Simulation summary

We ran r2SCAN+rVV10 on AlGa₃Te₁₀ (space group Cm) and found that its volume per atom is 32.6 Å^3/atom.
We ran vdW-DF3-opt2 on CaSnO3 (space group R-3) and found that its volume per atom is 13.5 Å^3/atom. In the lab, it shows a volume of 13.29 Å³/atom (diffraction).